Calculated properties

zinc telluride (ZnTe) (under biaxial strain of +2.25% in the (001) plane) was studied in bond-order (force field), where its volume equals 28 Å³/atom. Measurements on unstrained ZnTe (F-43m) find a volume of 28.08 Å³/atom (diffraction). Within PBE+rVV10L, HfNbGe4 (space group F222) (remark: doubtful: it includes the strain energy of another functional's geometry) is found to have an energy of formation of -0.4 eV/atom.